Simulation summary

LaCuGe (P63/mmc, no. 194) | r2SCAN | E_form: -0.7 eV per atom
Ge2WO6 (Cmmm) | r2SCAN+rVV10 | E_form: -1.9 eV per atom
Hf3Tl2C2 (C2/m, no. 12) | r2SCAN | E_form: -0.7 eV per atom
Hf2TiO6 (P21/c) | r2SCAN+U | E_form: -3.7 eV per atom
Cs2InGaF6 (Fm-3m, no. 225) | r2SCAN+rVV10 | E_form: -2.8 eV per atom
K28H26O (Cm, no. 8) | r2SCAN+rVV10 | E_form: -0.3 eV per atom
silicon nitride (R3, no. 146) | r2SCAN | E_form: -1.1 eV per atom [measured: Si3N4 (P63): formation enthalpy = -828 kJ/mol (powder, 298.15 K, fluorine combustion calorimetry)]
Rh2AlPb (P4/mmm, no. 123) | r2SCAN | E_form: -0.5 eV per atom
Pr3Ag3Sb4 (I-43d, no. 220) | r2SCAN+rVV10 | E_form: -0.8 eV per atom
Mn5Ge3 (I4/mcm) | r2SCAN | E_form: -0.2 eV per atom
TlDySe2 (R-3m, no. 166) | r2SCAN+rVV10 | E_form: -1.6 eV per atom
Fe6AlGe (P-6m2, no. 187) | r2SCAN | E_form: -0.1 eV per atom
NaSc36As32Te8 (C2/m, no. 12) | r2SCAN+rVV10 | E_form: -1.5 eV per atom
trititanium aluminide (I4/mmm, no. 139) | r2SCAN | E_form: -0.3 eV per atom [measured: Ti3Al (P63/mmc): formation enthalpy = -101.2 kJ/mol (from fcc Al and alpha-Ti)]
La32CTe23 (I-4, no. 82), no spin | r2SCAN+rVV10 | E_form: -1.5 eV per atom
Co2NiIr (Cmcm) | r2SCAN | E_form: 0.0 eV per atom